Computed values

| Formula | Symmetry | Method | B0 [GPa] | lab value |
|---|---|---|---|---|
| cubic barium metatitanate | - | LDA | 196 | bulk modulus 200 GPa (cubic perovskite) |
| wurtzite zinc monosulfide | P6_3mc | LDA | 86 | bulk modulus 76.4 GPa (single crystal) |
| perovskite samarium scandium oxide | - | r2SCAN+rVV10 | 182 | - |
| tetragonal thallium indium selenide | - | PBE0 | 25 | - |